Computed values

## IInO6Zn (space group P4_2nm, No. 102)
r2SCAN+rVV10 results
volume: 11.6 Å³ per atom

## AuI4NaO12 (space group C2, No. 5)
DFT (r2SCAN) results
theoretical band gap: 2.66 eV
lab value: AuI4NaO12 (P1): band gap 2.6 eV

## Te2TlTm (space group R-3m, No. 166)
hybrid DFT (HSE06) results
remark: 4f levels left out
theoretical band gap: 0.96 eV

## Cs2KInBr6:Mo³⁺ under a pressure of 3 GPa
embedded-cluster CASCI(3,5) on r2SCAN orbitals results
²E level: 1.212 eV
⁴T2 absorption: 2.589 eV
Stokes shift of ⁴T2: 0.446 eV
emission energy: 1.212 eV

## C2H4 bound to the Ca atom in the +1% strained MgO(001) surface
PBE-D3 results
distance from the site: 3.03 Å
shift of the vacuum level: -0.23 eV

## CsPb2Pd3 (space group P-3m1, No. 164), (0001) surface, differently terminated
r2SCAN+rVV10 results
surface energy: 0.55 J/m²

## As4CdP10Pb (space group Pnma, No. 62)
hybrid DFT (HSE06) results
theoretical least direct gap: 2.05 eV

## NdNi4Sr3 (space group R-3m, No. 166)
DFT (r2SCAN) results
remark: 4f moments left out; the magnetic order is undecided
net magnetic moment: 0.00 μB per atom

## CuSn3Zr5 (space group P6_3/mcm, No. 193)
DFT (r2SCAN) results
density: 7.65 g/cm³
energy above competing phases: -16 meV/atom
cohesive energy: 5.28 eV/atom
states at Fermi level: 0.75 per eV per atom

## anti-CdCl2-type Cs2O, (0001) surface
r2SCAN+rVV10 results
ionization potential: 1.76 eV

## CuScO2, doped with 10^18 cm⁻³ Mg, grown at 510 °C with anion share 0.53 and copper share 1 and 10^−1.5 bar of hydrogen, annealed at 510 °C
VASP (PBEsol) results
remark: hydrogen from H2 or its compound with the anion, whichever gives it the lower chemical potential
acceptor level: 0.256 eV

## Cs7Li2Si2O8 (space group P-1), (1-10) surface
DFT (PBE) results
work function: 1.55 eV

## HfO2: polar orthorhombic HfO2 with 1 N, 1 Zr and 1 H added, and 1 Hf and 1 O removed, structure 0af1cb
DFT (r2SCAN) results
energy from the start: 0.01 eV

## Cu_(1−x)In_x (x = 0.13%) with 70 nm crystallites and Σ5(310) grain boundaries
PBE activation and segregation energies in a Korhonen-type stress, solute and void model results
log10 of the lifetime in hours: 2.86

## 1T-Te2Zr (space group P-3m1, No. 164)
DFT (PBE) results
density: 5.96 g/cm³
energy above competing phases: -57 meV/atom
cohesive energy: 4.57 eV/atom
states at Fermi level: 0.29 per eV per atom
lab value: density 6.38 g/cm³, cohesive energy 4.58 eV per atom (heats of formation)

## defect chalcopyrite CdGa2S4 (space group I-4, No. 82), ion: Mn2+
a hybrid's calculation of manganese's light (HSE06 ΔSCF on r2SCAN+U's structure, scaled to measurement) results
energy of Mn²⁺'s emission: 2.04 eV